- PtAl2V2Te7 (space group P3m1), temperature: 300: Boltzmann equation in r2SCAN+D4 mean width of the phonons, as a share of their frequency, in r2SCAN with dispersion forces at 300 K 0.5 %, share of the lattice thermal conductivity that is tunnelling between modes at 300 K by the Boltzmann equation in r2SCAN 0.00 %
- perovskite YGaO₃: HSE06 calculated band gap 5.82 eV
- As2 Se2 Te1 (space group R-3m): HSE06+D3 formation energy -0.02 eV/atom
- NaBa4Ga2B8O18Br3 (space group P42nm): r²SCAN static dielectric constant 7.7
- Sc12C5S7 (space group P2/m): r²SCAN bulk modulus 126 GPa
- Hf1 N1 Ta1 (space group P3m1): PBEsol formation energy -1.19 eV/atom
- spinel LiTi2O4 (space group Fd-3m): r²SCAN density 3.75 g/cm³, energy above competing phases -11 meV/atom, cohesive energy 6.29 eV/atom, states at Fermi level 0.28 per eV per atom
- In2 Rh4 Sb3 Ta3 (space group P-43m): r2SCAN+rVV10 density 10.93 g/cm³, cohesive energy 5.65 eV/atom
- CsNiO2 (space group P-1): r2SCAN+U shear modulus 15 GPa, Young's modulus 41 GPa
- Rb1 Sb1 Se1 Te1 (space group P1): at 0 K, r2SCAN+rVV10 largest clamped Pockels coefficient r 29.41 pm/V, largest clamped n³r 824.0 pm/V, clamped n³r over the permittivity along the field in the best direction 62.29 pm/V
- Cu2Ta4O11 (space group C2/c), temperature: 300: HSE06 mean lattice thermal conductivity with one isotope of each element at 300 K by the Boltzmann equation in HSE06 2.60 W/(m K), share of the heat-carrying phonons' scattering that is by four-phonon collisions at 300 K by the Boltzmann equation in HSE06 14.6 %, free path beyond which half of the heat is carried at 300 K by the Boltzmann equation in HSE06 7.7 nm
- La2 O5 Pb1 (space group Pnma), (110) surface plane: r²SCAN surface energy 0.80 J/m2
- CsCuPTeSe2 (space group P21/c): HSE06 lattice thermal conductivity in its best direction at 300 K by the Boltzmann equation in HSE06 0.58 W/(m K)
- C1 N1 Re2 W2 (space group P-6m2): PBEsol shear modulus 225 GPa, Young's modulus 569 GPa
- lithium superoxide (LiO₂) (space group P6₃/mmc): r²SCAN shear modulus 39 GPa, Young's modulus 97 GPa
- Al2 La3 Li1 O15 Sr2 Ta2 (space group R-3c): r²SCAN volume 11.9 Å³/atom
- As1 B1 Nb2 (space group P6₃/mmc): r²SCAN density 7.57 g/cm³, energy above competing phases 22 meV/atom, states at Fermi level 0.29 per eV per atom
- PbZnO2 (space group Ima2): HSE06 calculated band gap 3.17 eV
- Al1 N2 Sc1 (space group R-3m): r2SCAN+rVV10 calculated band gap 1.14 eV
- Bi2 Rh1 (space group Fm-3m): r2SCAN+D3 volume 24.4 Å³/atom [experimental value: Bi2 Rh1 (P21/c): volume = 24.14 Å³/atom (diffraction)]
- C3 Mg4 N13 Zr12 (space group R-3m): r2SCAN, from the optical spectrum plasma energy of the free electrons 4.81 eV
- Al3 Ga2 I9 Se1 (space group R-3): r²SCAN magnetic moment 0.00 μB/atom
- K2 Mg1 O7 V2 (space group P-42₁m), temperature: 300: Boltzmann equation in PET-MAD, on a structure that the potential relaxed and DFT didn't mean lattice thermal conductivity at 300 K by the Boltzmann equation in a learned potential 1.03 W/(m K), lattice thermal conductivity in its best direction at 300 K by the Boltzmann equation in a learned potential 1.26 W/(m K), lattice thermal conductivity in its worst direction at 300 K by the Boltzmann equation in a learned potential 0.56 W/(m K), ratio of the best direction's lattice thermal conductivity to the worst's at 300 K by the Boltzmann equation in a learned potential 2.26, mean lattice thermal conductivity with one isotope of each element at 300 K by the Boltzmann equation in a learned potential 1.03 W/(m K), mean width of the phonons, as a share of their frequency, at 300 K by the Boltzmann equation in a learned potential 7.29 %
- HgTe (space group F-43m): r²SCAN volume 35.4 Å³/atom [experimental value: volume = 33.50 Å³/atom (diffraction)]
- Cu2 Li1 O3 (space group Pmmn): PBEsol resistivity at 300 K of a square wire 8 nm wide 8.9 μΩ cm
- PtO2 (space group R-3m): Meep, on r2SCAN+D4 with the gap of HSE06 wire-grid extinction ratio at 248 nm 35.0 dB, wire-grid transmittance at 248 nm 43 %
- Al1 B3 N3 Si1 Te1 (space group P-3): r²SCAN formation energy -0.99 eV/atom
- Sb2Se2S (space group Pnma): HSE06+D3 magnetic moment 0.00 μB/atom
- Ac2 O2 Te5 (space group Cmcm): r²SCAN least plasma energy over polarisations 0.04 eV, ratio of the second-greatest to the greatest of the three principal plasma energies 0.98, share of sunlight that a flat surface absorbs 32 %, transmittance of daylight through a film 10 nm thick 79 %, plasmonic quality −ε1/ε2 at 633 nm 7.83, reflectance at 633 nm 69 %
- Lu4GeAs3 (space group Pm-3m): r²SCAN magnetic moment 0.00 μB/atom
- Pt1 V6 Zn1 (space group Pm-3): r²SCAN largest atomic moment 0.65 μB, magnetisation 0.00 T, size of the spin polarisation at Fermi level 0.00 %, lead of parallel spins over the best other order -7 meV per magnetic atom
- B1 Ir2 (space group P4₂/mnm): r²SCAN magnetic moment 0.00 μB/atom